Calculated properties

crystal & space group & system & theory & remark & average electron effective mass [m₀] & observed \\
\hline
MgBiS2Br & C2/m & - & rMS-RPBEl & - & 0.43 & - \\
tetragonal BaSrCa$_{4}$P$_{2}$Sb$_{2}$ & #107 & - & PBEsol & - & 0.48 & - \\
monoclinic YSc$_{2}$H$_{3}$I$_{6}$ & #8 & - & LDA & doubtful & 1.20 & - \\
monoclinic Ca$_{4}$Zn$_{2}$N$_{2}$BiSb & #6 & - & r2SCAN & - & 0.72 & - \\
monoclinic Bi$_{3}$SbTe$_{6}$ & #11 & - & HSE06 & - & 0.16 & - \\
triclinic K$_{2}$AuI$_{3}$Br$_{2}$ & #2 & - & vdW-DF-cx & doubtful & 0.08 & - \\
monoclinic FrAg$_{2}$CuTeS & #8 & - & r2SCAN & - & 0.48 & - \\
orthorhombic K$_{3}$RbGe$_{2}$I$_{8}$ & #38 & - & r2SCAN & - & 0.15 & - \\
monoclinic WMoS$_{3}$Se & #10 & 2D sheet, 1 monolayer & rVV10 & - & 0.45 & - \\
monoclinic Hf$_{2}$ZrS$_{2}$Se$_{4}$ & #12 & - & r²SCAN+D3(BJ) & doubtful & 0.53 & - \\
Li4S3OH4 & Pm & - & AK13 & doubtful & 0.79 & - \\
monoclinic MgAsTe$_{2}$Br & #12 & - & r2SCAN & - & 0.28 & - \\
monoclinic LuSc$_{3}$H$_{4}$O$_{4}$Se$_{4}$ & #8 & - & AM05 & - & 1.23 & - \\
Bi2O2Se & C2/c & - & r²SCAN+D4 & - & 0.30 & Bi2O2Se (I4/mmm): electron mass = 0.37 m_e (along c) \\
InScAl2O6 & Cm & - & r2SCAN & - & 0.46 & - \\
rhombohedral Cu$_{2}$TeBr$_{6}$ & #148 & 2D sheet, 2L & rVV10 & - & 0.34 & - \\
monoclinic CrSeI & #11 & - & r2SCAN & doubtful & 1.48 & - \\
orthorhombic Y$_{2}$S$_{2}$Se & #71 & - & r2SCAN & - & 0.47 & - \\
monoclinic Ga$_{2}$Te$_{5}$ & #12 & - & LDA & doubtful: the gap is so narrow that the bands may be inverted & 0.37 & - \\
orthorhombic CsNa$_{2}$H$_{3}$ & #71 & - & HSE06 & doubtful & 0.50 & - \\
monoclinic SrAgO$_{2}$ & #12 & - & r2SCAN & - & 0.47 & - \\
monoclinic YAgSnPbS$_{4}$ & #10 & - & r2SCAN & - & 0.34 & - \\
In2S2Se & R-3m & - & rMGGAC & doubtful: the run may have ended in a false, metastable or unconverged electronic or spin state & 0.30 & - \\
orthorhombic YSI & #59 & 2D sheet, 1 monolayer & r²SCAN+D3(BJ)-ATM+SOC & doubtful & 0.59 & - \\
KIrS2 & R3m & - & r2SCAN & - & 0.44 & - \\
monoclinic B$_{8}$P$_{2}$As$_{2}$BiSb$_{3}$ & #6 & - & PBEsol & doubtful & 0.31 & - \\
tetragonal Ba$_{2}$UMnS$_{4}$O$_{2}$ & #139 & - & HSE06 & doubtful & 2.51 & - \\
tetragonal Hf$_{2}$Pt$_{2}$AlSb & #122 & - & HISS+SOC & - & 0.65 & - \\
orthorhombic CdZnSe$_{2}$ & #31 & - & HSE06 & - & 0.12 & - \\
orthorhombic BaSrCdAs$_{2}$ & #36 & - & TM & - & 0.13 & - \\
monoclinic La$_{2}$Si$_{2}$O$_{7}$ & #12 & - & r²SCAN+D4 & - & 0.68 & - \\
monoclinic TeSe$_{2}$ & #5 & 2D sheet, 3L & r²SCAN+D3(BJ)+SOC & doubtful & 0.56 & - \\